{"formula": "NaLiZnS2", "sg": "P3m1", "experiment": "NaLiZnS2 (P-3m1): density = 2.885 g/cm³ (calculated from X-ray cell)", "xc": "r2SCAN+rVV10", "density [g/cm³]": 2.96, "energy above competing phases [meV/atom]": -13, "cohesive energy [eV/atom]": 3.37}
{"formula": "TiMoB", "sg": "Cmcm", "xc": "r²SCAN", "net magnetic moment [μB per atom]": 0.00}
{"formula": "NiRhAs", "sg": "P4/nmm", "experiment": "density = 10.09 g/cm³ (zaccariniite, Cu2Sb type, synthetic, directly measured)", "xc": "r2SCAN+rVV10", "density [g/cm³]": 10.11, "energy above competing phases [meV/atom]": -51, "cohesive energy [eV/atom]": 5.04, "states at Fermi level [per eV per atom]": 0.14}
{"formula": "ZrFeH4", "sg": "Cmc2_1", "xc": "r²SCAN", "volume [Å³ per atom]": 7.2}
{"formula": "KNb(AsO4)2", "sg": "Pnma", "xc": "r2SCAN+rVV10", "formation energy [eV per atom]": -1.96}
{"formula": "ordered Ge0.5Si0.5O2", "sg": "Pc", "xc": "r2SCAN+U", "volume [Å³ per atom]": 14.8}
{"formula": "IrIn3", "sg": "P4_2/mnm", "xc": "r²SCAN", "net magnetic moment [μB per atom]": 0.00}
{"formula": "RbZr2HTe2", "sg": "P4/mmm", "xc": "r²SCAN", "net magnetic moment [μB per atom]": 0.00}
{"formula": "La5NiSnAs", "sg": "Fmmm", "xc": "r²SCAN", "volume [Å³ per atom]": 29.9}
{"formula": "manganese(III) arsenate (MnAsO4)", "sg": "C2/c", "xc": "r2SCAN+U", "energy above competing phases [meV/atom]": 4}
{"formula": "nickel orthotellurate (Ni3TeO6)", "sg": "P1", "xc": "r2SCAN+U", "density [g/cm³]": 6.24, "energy above competing phases [meV/atom]": 30}
{"formula": "ThFe8Al4", "sg": "I4/mmm", "xc": "PBE", "net magnetic moment [μB per atom]": 1.21}
{"formula": "CdI2-type hafnium disulfide", "xc": "r2SCAN+rVV10", "net magnetic moment [μB per atom]": 0.00}
{"formula": "AuAsF8", "sg": "P-1", "xc": "r2SCAN+D4", "net magnetic moment [μB per atom]": 0.00}
{"formula": "cubic Laves phase PrPt2", "experiment": "volume = 19.09 Å³/atom (diffraction)", "xc": "PBE", "volume [Å³ per atom]": 20.1}
{"formula": "Rb2LiDyCl6", "sg": "I4/m", "xc": "r2SCAN+rVV10", "volume [Å³ per atom]": 26.8}